Computed values

formula  symmetry  case  expt.  theory  remark  result
C1b MnNiSb  -  -  saturation moment per atom = 1.3 μB (half-Heusler, approximate value)  DFT-r2SCAN  -  total magnetic moment per atom 1.34 μB per atom
rutile nickel difluoride  -  -  ordered moment = 2 μB (tetragonal, for Ni, 23 K)  DFT-PBE  not the ground state  largest local spin magnetic moment μ_spin 0.000 μ_B
AlTaO4 (aluminum orthotantalate)  No. 12  -  a = 12.135, b = 3.776, c = 6.449 Å (database entry for the structure in Z. Anorg. Allg. Chem. 596, on the paper's own axes); AlTaO4 (alumotantite, Pbcn): density = 7.47 g/cm³  DFT-PBE  -  a-axis length 12.27 Å; unit-cell edge length b 3.812 Å; length of lattice vector c 6.514 Å; theoretical density 6.225 g cm⁻³; average nearest-neighbor distance 1.880 Å
SnSiO4  P21  +1.8% shear strain between [100] and [010]  -  DFT-PBEsol  -  average nearest-neighbor distance 1.745 Å; shortest bond length from Sn to its first coordination sphere 1.938 Å; maximum first-shell bond length around tin 2.182 Å
Al3AgNi3Fe  No. 99  -  -  PET-OMat-S (machine-learned potential)  -  GH 62.27 GPa; Young's modulus (Voigt–Reuss–Hill average) 164.0 GPa; stiffness matrix element C11 195.0 GPa; stiffness matrix element C12 130.7 GPa; stiffness matrix element C13 129.0 GPa; stiffness matrix element C33 175.8 GPa
InP (indium monophosphide)  No. 166  -  InP (zincblende, F-43m): band gap = 1.34 eV (300 K, direct)  PBE0@PBE  -  computed smallest direct gap 1.713 eV
In2ScYO6  No. 146  -  -  MACE-MPA-0 (machine-learned potential)  -  wavenumber of the lowest-lying optical phonon at the Brillouin zone centre (negative if imaginary) 134.0 cm⁻¹
NbLaC2  No. 166  -  -  PET-OMat-S (machine-learned potential)  -  volume 14.8 Å³ per atom
quartz (silicon(IV) oxide)  No. 154  -  SiO2 (amorphous): electron mass = 0.5 m_e (film, tunnelling effective mass, thermally grown thin oxide, Fowler-Nordheim tunnelling)  PW91  -  conduction-band effective mass 0.51 mₑ
PdCo2MnNi4  P-4m2  -  -  PET-OMat-S (machine-learned potential)  -  enthalpy of formation 0.01 eV/atom
VMoSe4  No. 7  on the lattice of ZrVSe4  -  DFT-PBEsol  -  computed energy gap 0.00 eV
NaInF4  R-3m  -  -  DFT-PBE  -  volume 13.6 Å³ per atom
Na2PdBr3Cl  Amm2  -  -  SevenNet-l3i5 (machine-learned potential)  -  enthalpy of formation -1.14 eV/atom
Sr2SnPbO6  P4/mmm  -  -  DFT-PBEsol  doubtful: it includes the strain energy of another functional's geometry  enthalpy of formation -2.00 eV/atom
ScTaO4  P-4m2  -  -  DFT-HSE06  -  computed energy gap 4.15 eV
Ba2AlNbO6 (barium aluminum niobate)  No. 123  -  -  DFT (LDA)  doubtful  conduction-band effective mass 0.42 mₑ